Simulation summary

1. V$_{2}$S$_{3}$Se (P3m1): vdW-DF2 net spin moment 0.31 Bohr magnetons per atom
2. Ti$_{6}$Ge$_{2}$Pt (P$\bar{6}$2m): HSE E$_{f}$ -0.67 eV atom⁻¹
3. Pb$_{4}$GeS$_{2}$Se$_{3}$ (R$\bar{3}$m): GGA-PBEsol (remark: without LO-TO splitting) ω$_{max}$(Γ) 226 1/cm
4. Al$_{5}$Zn (Cmmm), on the lattice of ZnGa5: vdW-DF3-opt1 average DOS within approximately ±0.2 eV of the Fermi level 0.402 states/eV per atom
5. YKRb$_{2}$F$_{6}$ (Fm$\bar{3}$m): TPSS electron band mass 0.55 m0
6. C$_{20}$H$_{24}$N$_{4}$O$_{10}$ (P$\bar{1}$): r²SCAN+D3(BJ) (remark: doubtful: the cell isn't fully relaxed) V/N 9.0 A^3/atom; vs lab value: volume 9.40 Å³/atom (90 K, diffraction)
7. InCdZn$_{2}$Ca$_{2}$Ba (R3m): r²SCAN B$_{0}$ 30 GPa
8. ZnCdMg$_{2}$Te$_{4}$ (I$\bar{4}$2m): GGA-PBEsol theoretical E$_{gap}$ 1.54 eV
9. Ca$_{3}$AsClBr$_{2}$ (P4/mmm): PET-OMat-S (machine-learned potential) B$_{0}$ 35 GPa
10. RuP$_{4}$ (C222$_{1}$): MACE-MPA-0 (machine-learned potential) lowest zone-center optical phonon frequency (negative if imaginary) 126.1 1/cm
11. USb2O6 (P-3m1): GGA-PBEsol (remark: doubtful) mean high-frequency relative permittivity 8.965, orientationally averaged refractive index in the long-wavelength limit 2.994
12. InSbS2 (C2/m): r²SCAN V/N 26.8 A^3/atom
13. Ga$_{2}$Ni$_{2}$ScSr (P$\bar{3}$m1): HSE average DOS within approximately ±0.2 eV of the Fermi level 0.646 states/eV per atom
14. Pt$_{7}$MnSi$_{2}$ (I4/mmm), -3% uniaxial strain along [001]: GGA-PBEsol V/N 14.9 A^3/atom
15. Ru2AgCu3 (Amm2), +1.5% uniaxial strain along [001]: GGA-PBEsol average DOS within approximately ±0.2 eV of the Fermi level 1.127 states/eV per atom, strain energy per atom 1.421 meV/atom, uniaxial normal stress (compression negative) 2.157 GPa
16. Sn$_{6}$SiGe$_{3}$ (Imm2), at 0.5 GPa: HSE average DOS within approximately ±0.2 eV of the Fermi level 0.033 states/eV per atom
17. TiTaGe2Si2 (F222): HSE (remark: without LO-TO splitting) ω$_{max}$(Γ) 374 1/cm
18. Ag$_{7}$Ir (Fm$\bar{3}$m), on the lattice of IrPd7: r²SCAN B$_{0}$ 243 GPa
19. Ga3PAsSb (P3m1), +2% uniaxial strain along [0001]: PET-MAD-S 1.6 (machine-learned potential) strain energy per atom 3.357 meV/atom, uniaxial normal stress (compression negative) 2.294 GPa
20. SiSn (P6$_{3}$mc): r²SCAN B$_{0}$ 64 GPa
21. In$_{5}$PSb$_{4}$ (Cmmm), at 2 GPa: HSE theoretical E$_{gap}$ 0.00 eV
22. Sn$_{7}$S$_{2}$Se$_{2}$Te$_{3}$ (R$\bar{3}$m), +2.4% biaxial strain in the (0001) plane: SG4 V/N 27.5 A^3/atom
23. PdCoIr$_{2}$Si$_{2}$ (P3m1), on the lattice of Ir2CoNiSi2: HSE average DOS within approximately ±0.4 eV of the Fermi level 0.280 states/eV per atom, spin polarization around the Fermi energy -8.71 %, largest single-site spin moment (m$_{max}$) 1.930 Bohr magnetons
24. VTiTa$_{2}$O$_{8}$ (Cmmm): LDA+U average DOS within approximately ±0.4 eV of the Fermi level 0.263 states/eV per atom, spin polarization around the Fermi energy 49.68 %, largest single-site spin moment (m$_{max}$) 2.305 Bohr magnetons
25. Mg$_{5}$CdSSe$_{5}$ (P3m1): HSE electron band mass 0.23 m0
26. AlPd$_{2}$Pt (Fmmm): GGA-PBEsol E$_{f}$ -0.68 eV atom⁻¹
27. Ga$_{6}$Ta$_{5}$ (Cmmm), at 20 GPa: r²SCAN lattice parameter along the a axis 4.267 Å, lattice parameter b 27.14 Å, lattice parameter c 2.787 Å, crystallographic density D$_{x}$ 13.62 g/cm^3, mean distance to the closest neighbouring atom 2.544 Å, min. Ga–1NN distance 2.337 Å
28. ScNdOS$_{2}$ (P4/nmm): r²SCAN average DOS within approximately ±0.2 eV of the Fermi level 0.953 states/eV per atom, spin polarization around the Fermi energy 96.39 %, largest single-site spin moment (m$_{max}$) 2.650 Bohr magnetons
29. ScAsO$_{4}$ (P2$_{1}$/c): rSCAN V/N 10.4 A^3/atom
30. TiPt$_{2}$TeSe$_{5}$ (Cm): optPBE-vdW (remark: doubtful: it relaxed to a cell whose proportions differ from the given one's by over 8%) V/N 24.4 A^3/atom
31. Al$_{7}$NiRh$_{2}$Pt$_{4}$ (C2/m): r²SCAN average DOS within approximately ±0.4 eV of the Fermi level 0.395 states/eV per atom
32. CuK$_{4}$RbSb$_{2}$ (R$\bar{3}$m): PBEsol+D3 electron band mass 0.19 m0